Calculated properties

crystal	space group	method	result	lab value
Hf$_{3}$Pd	P4/mmm	r²SCAN	interband contribution to ε$_{2}$ at 0.5 eV 78; interband contribution to ε$_{2}$ at 0.75 eV 53; interband contribution to ε$_{2}$ at 1 eV 34; interband contribution to ε$_{2}$ at 1.25 eV 27; interband contribution to ε$_{2}$ at 1.5 eV 32; interband contribution to ε$_{2}$ at 2 eV 26	-
CuSbAsTe	R$\bar{3}$m	r2SCAN+rVV10	interband contribution to ε$_{2}$ at 0.5 eV 30; interband contribution to ε$_{2}$ at 0.75 eV 25; interband contribution to ε$_{2}$ at 1 eV 18; interband contribution to ε$_{2}$ at 1.25 eV 8.4; interband contribution to ε$_{2}$ at 1.5 eV 9.2; interband contribution to ε$_{2}$ at 2 eV 9.5	-
Ba$_{8}$SrSb$_{6}$	R$\bar{3}$	r2SCAN+rVV10	⟨V$_{Bader}$⟩(Ba) 32.5 Å³; ⟨V$_{Bader}$⟩(Sr) 24.5 Å³; ⟨V$_{Bader}$⟩(Sb) 61.1 Å³	-
Fe$_{2}$PdCl$_{8}$	C2/m	r2SCAN+U+rVV10 shifted to the HSE06 gap	direct absorption edge (α = 1 μm⁻¹) 3.20 eV; theoretical onset energy in excess of the band gap E$_{g}$ 0.33 eV; direct absorption edge (α = 10 μm⁻¹) 3.58 eV; absorption coefficient at 589 nm from direct transitions 0.00 per μm; η$_{max}$ of an ideal 0.5 μm thick solar cell (direct transitions only) 3.7 %	-
Fr$_{3}$KTe$_{2}$O$_{8}$	P$\bar{3}$m1	r²SCAN	V/N 23.4 Å3/atom	-
Zr$_{2}$IrZn	Amm2	r²SCAN	volume-normalized absorption cross section of a small nanosphere in water (400–700 nm) 15 μm²/μm³; volume-normalized absorption cross section of a small nanosphere in water (700–1350 nm) 4.3 μm²/μm³	-
Ag$_{2}$Zn(CO$_{3}$)$_{2}$	R$\bar{3}$	r2SCAN shifted to the HSE06 gap	RI (long-wavelength limit) 1.85; optical permittivity ε$_{opt}$ 3.43; index of refraction n for 589 nm light 1.88; birefringence in the long-wavelength limit 0.194; optical birefringence at 589 nm 0.209; Abbe number 38	-
AgZnAl	P3m1	r²SCAN	theoretical E$_{g}$ 0.00 eV	-
Ba10YBi9O30	P-1	r2SCAN with spin–orbit coupling	VB spin splitting 0.00 meV; spin-splitting coefficient α$_{VB}$ 0.00 eV Å; conduction-band spin splitting 0.00 meV; spin-splitting coefficient α$_{CB}$ 0.00 eV Å	-
TaVC$_{2}$	R$\bar{3}$m	r²SCAN	number of electrons in occupied 5d states per Ta atom 3.7; number of electrons in occupied 3d states per V atom 3.7; band center ε_3d − E$_{F}$ of occupied V states -3.35 eV; number of electrons in occupied 2p states per C atom 3.4; band center ε_2p − E$_{F}$ of occupied C states -4.58 eV	-
CaMg2Zn	P4/nmm	r²SCAN	Ca 3d partial density of states at the Fermi level per eV per Ca atom 0.57; Zn 3d partial density of states at the Fermi level per eV per Zn atom 0.004	-
NbReSi	P$\bar{6}$2m	r²SCAN	g(E$_{F}$) 0.70 per eV per atom	-
2H-WSe2	P63/mmc	r2SCAN+rVV10	single-crystal elastic constant C11 204 GPa; single-crystal elastic constant C12 42.6 GPa; single-crystal elastic constant C13 11.2 GPa; single-crystal elastic constant C33 49.2 GPa; single-crystal elastic constant C44 16.2 GPa	WSe2 (2H, P63/mmc): C33 52.1 GPa (few layers, 300 K, Raman spectroscopy with linear chain analysis), C44 18.6 GPa (few layers, 300 K, Raman spectroscopy with linear chain analysis)
Ba2Pd6AgB	R-3m	r²SCAN	⟨V$_{Bader}$⟩(Ba) 25.2 Å³; ⟨V$_{Bader}$⟩(Pd) 20.5 Å³; ⟨V$_{Bader}$⟩(Ag) 21.6 Å³; ⟨V$_{Bader}$⟩(B) 6.5 Å³	-
Pt$_{2}$Cu$_{3}$	R$\bar{3}$m	r²SCAN	L* value 86; a* 1; CIELAB b* 8; colour coordinate C* (CIELAB) 8	-
Pr$_{2}$Ni$_{2}$I	Cmcm	r2SCAN+rVV10	modulus of hydrostatic compression 57.4 GPa	-
Zn2InGa6	P4/mmm	r²SCAN	spectral extent of optical hyperbolicity 0.00 eV; mean interband ε″ (800–2500 nm) 88	-
Sr$_{2}$LaTe$_{3}$	P$\bar{3}$m1	r2SCAN+rVV10	number of electrons in occupied 5d states per La atom 2.2; number of electrons in occupied 4f states per La atom 0.2; band center ε_4f − E$_{F}$ of occupied La states -2.60 eV; number of electrons in occupied 5s states per Te atom 1.7; band center ε_5s − E$_{F}$ of occupied Te states -12.02 eV; number of electrons in occupied 5p states per Te atom 5.0	-
AcInBi2	P4/mmm	r2SCAN+rVV10	N(E$_{F}$) including spin-orbit coupling 0.47 per eV per atom	-
NaAlP	C2/m	r²SCAN	principal EFG component V$_{zz}$ at the Na site 0.54 ×10²¹ V/m²; η$_{Q}$(Na) 0.86; absolute value of the nuclear quadrupole coupling constant of sodium 1.35 MHz; Na NQR frequency ν$_{NQR}$ (highest line) 0.754 MHz; principal EFG component V$_{zz}$ at the Al site -2.42 ×10²¹ V/m²; η$_{Q}$(Al) 0.34	-
La3BiN	P63/mmc	r2SCAN+rVV10	saturation magnetic polarisation J$_{s}$ 0.049 T; spin polarization P at the Fermi energy -36 %	-
Sc5Re8Si12	Amm2	r²SCAN	d$_{NN}$(Re–Si) 2.38 Å; d$_{NN}$(Sc–Si) 2.59 Å	-
Li$_{2}$RuBr$_{6}$	P$\bar{3}$1m	r2SCAN+rVV10	in-plane (ab) electron effective mass 2.4 m_0	-
Hg$_{4}$AsI$_{5}$	Cmce	r2SCAN+rVV10	CB effective mass m$_{n}$* within the layers 0.22 m_0; electron DOS effective mass 0.20 m_0; effective density of states in the conduction band at room temperature 2.2e+18 per cm³; energy difference between the first and second conduction bands 0.45 eV; hole effective mass m$_{h}$* 1.2 m_0; in-plane hole effective mass 0.96 m_0	-